Calculated properties

half-Heusler DyPtBi
functional: MS0
net magnetization: 1.62 Bohr magnetons per atom

Sr2ZnCuO4 (Amm2)
functional: PBEsol+D3(BJ)
net magnetization: 0.12 Bohr magnetons per atom

Ti2V3S4Se6 (P3m1)
functional: rVV10
net magnetization: 0.19 Bohr magnetons per atom

CrSiTe3 (R-3), +1.6% uniaxial strain along [1-100]
functional: r2SCAN+D3(BJ)
net magnetization: 0.60 Bohr magnetons per atom
observed: unstrained CrSiTe3 (R-3): saturation moment per atom 0.572 μB (single crystal, 2 K, SQUID magnetometry)

MnPtNi4 (Cmmm)
functional: r²SCAN
net magnetization: 1.17 Bohr magnetons per atom

Cr2WNi9 (P-3m1)
functional: LDA
net magnetization: 0.51 Bohr magnetons per atom

Ti6Zn4AlCd (C2/m)
functional: PBEsol+SOC
remark: doubtful
net magnetization: 0.09 Bohr magnetons per atom

Sc2TiInO (P4/mmm), on the lattice of Sc2TiAlO
functional: r2SCAN+D3(BJ)
net magnetization: 0.24 Bohr magnetons per atom

VCu2 (Cmcm), on the lattice of VAu2
functional: rev-vdW-DF2
net magnetization: 0.00 Bohr magnetons per atom

Ag3CeBi2 (P-3m1)
functional: mTASK
net magnetization: 0.17 Bohr magnetons per atom

Mn2Co3Tl (Cmmm), on the lattice of Mn2Co3Al
functional: r²SCAN
net magnetization: 1.56 Bohr magnetons per atom

VSe2 (Pnma), on the lattice of HfSe2
functional: r²SCAN
net magnetization: 0.71 Bohr magnetons per atom

Ca4Pt2FeNiN2 (I4/mmm)
functional: PBEsol
net magnetization: 0.13 Bohr magnetons per atom

V4I5Br3 (Cm)
functional: DD-r2SCANH
remark: not the ground state
net magnetization: 1.00 Bohr magnetons per atom

Fe2InB2 (Cmmm)
functional: rMS-RPBEl
remark: not the ground state
net magnetization: 0.54 Bohr magnetons per atom

YScCuNi (F-43m), on the lattice of YScIrNi
functional: r²SCAN
net magnetization: 0.00 Bohr magnetons per atom